First-principles data

Compound	Space group	System	Functional	Remark	Result	measured
Sc3GaO6	R3	-	WC	doubtful: it includes the strain energy of another functional's geometry	energy of formation -3.3 eV per atom	-
MoTe4Br	P-1	-	LAK	-	computed band gap 1.0 eV	-
CaSO4	F-43m	(110) surface, 9.0 Å film	HSE06@PBE	-	electron affinity 2.2 eV	-
ZnTe	P6422, #181	Bi substituting for Te, 1/12 substitution	vdW-DF	doubtful: the pseudopotential, basis or grid may have caused an error	computed gap between filled and empty levels 0.000 eV	-
Pd8PI	P-4	As substituting for P, 1 in 4	PBE	-	substitution energy 0.8 eV	-
zircon-type YAsO4	-	-	PBEsol	-	static permittivity 10	-
Sn3GeO8	Cmmm, #65	-	HSE06@PBE	-	computed widest gap near the Fermi level 2.398 eV; computed gap between filled and empty levels 2.398 eV	-
cubic Cs2AgBiI6	-	-	PBE+D3(BJ)	-	computed band gap 0.8 eV	-
Si2C3	C2/m	(001) surface, 12.7 Å film	LDA	doubtful: it includes the strain energy of another functional's geometry	surface energy 1.7 J/m²	-
Hf3NbN4	C2/m	(100) surface, 5.2 Å film	PBE	-	surface energy 2.8 J/m²	-
fcc Al	-	-	SCAN	-	density of states within about 0.2 eV of the Fermi level 0.372 states/eV per atom; mean Fermi velocity 15.19 10⁵ m/s	-
baddeleyite-type TiO2	P21/c, #14	-	SevenNet-0 (machine-learned potential)	-	energy of formation -3.0 eV per atom	TiO2 (phase not stated): formation enthalpy -912 kJ/mol (rhombic form)
MgCdTe2	P-4m2, #115	Ag substituting for Mg, 1/8 substitution	PBEsol	-	computed widest gap near the Fermi level 1.230 eV; computed gap between filled and empty levels 0.000 eV	-
fcc Ir	Fm-3m	neutral N interstitial, 27-atom cell	vdW-DF	-	density of states within about 0.4 eV of the Fermi level 0.912 states/eV per atom	-
NbMoS4	P-6m2, #187	N substituting for S (next to 3 Nb), 6.25% N doping, +3% biaxial strain in the (0001) plane	PBE+D3(BJ)	-	lattice constant a 3.323 Å; lattice constant c 11.85 Å; mean distance from the doped site to its 3 nearest neighbours 2.031 Å; change in volume per atom -0.349 %	-
RuCo2Ni2	R-3m, #166	-	PBE	doubtful	density of states within about 0.4 eV of the Fermi level 1.329 states/eV per atom; largest spin moment on one atom 1.768 μB	-
(11-20) Pb2SeTe surface	R-3m, #166	4.4 Å thick	PBEsol	-	electron affinity 3.5 eV	-
VNbS4	P-6m2, #187	neutral S vacancy (next to 3 V), 24-atom supercell	LDA	-	density of states within about 0.4 eV of the Fermi level 0.607 states/eV per atom; net spin moment of the cell 0.001 μB; largest spin moment on one atom 0.000 μB	-
WMoS2Se2	Pm, #6	2D sheet, layer number N = 1	HSE06@PBE	doubtful	ionization potential 5.3 eV	-
Nb2WCN2	Amm2	-	PBEsol	-	lattice constant a 2.848 Å; lattice constant b 2.936 Å; lattice constant c 15.21 Å	-
SnSiGe2	P3m1	-	GFN1-xTB (tight binding)	-	volume 25 Å³ per atom	-
W2Mo2S5Se3	P3m1, #156	neutral W vacancy (site 1 of 2), 36 atoms per supercell, pure elements as reference	PBE	doubtful: it includes the strain energy of another functional's geometry	defect formation energy 6.0 eV	-
zinc-blende SiGe	-	As substituting for Ge, 1/16 substitution	PBEsol	-	substitution energy 0.6 eV	-
(11-20) InAlN2 surface	P3m1, #156	6.6 Å thick	PBE	-	computed smallest direct gap 1.022 eV	Al0.5In0.5N (alloy, wurtzite, P63mc): optical gap 2.56 eV (film, sputtered on sapphire, degenerate n-type 10^20-10^21 cm-3, Burstein-Moss shifted)
(11-20) ScAlN2 surface	R3m, #160	9.8 Å thick	r²SCAN	-	mean distance to the nearest neighbour 1.913 Å; distance between the film's outermost nuclei 8.452 Å; shortest distance between two atoms 1.812 Å	-
(0 1 0) MnP-type PtSi surface	-	9.0 Å thick	PBEsol	-	mean distance to the nearest neighbour 2.377 Å; distance between the film's outermost nuclei 7.187 Å; shortest distance between two atoms 2.334 Å	-
GaS	P-6m2, #187	2D sheet, 4 monolayers	PBE+D4	-	ionization potential 5.7 eV	GaS (P63/mmc): ionisation energy 6.5 eV (ultraviolet photoemission in ultrahigh vacuum)
NaCl-type SnAs	-	neutral Sn vacancy, 32-atom supercell	LDA	-	density of states within about 0.4 eV of the Fermi level 0.406 states/eV per atom	-
WVS4	P-6m2, #187	neutral antisite vanadium on the W sublattice, 24 atoms per supercell, pure elements as reference	PBE	doubtful: it includes the strain energy of another functional's geometry	defect formation energy -0.1 eV	-
(1 1 0) B1 AlN surface	-	21.5 Å thick	HSE06	-	computed smallest direct gap 2.491 eV	AlN (F-43m): smallest direct gap 5.93 eV (film, spectroscopic ellipsometry)
MgZn3O4	Amm2, #38	-	SCAN	-	mean electron mass 0.25 electron masses	-
AlBN2	Pmc21	-	PBE	-	computed band gap 4.1 eV	-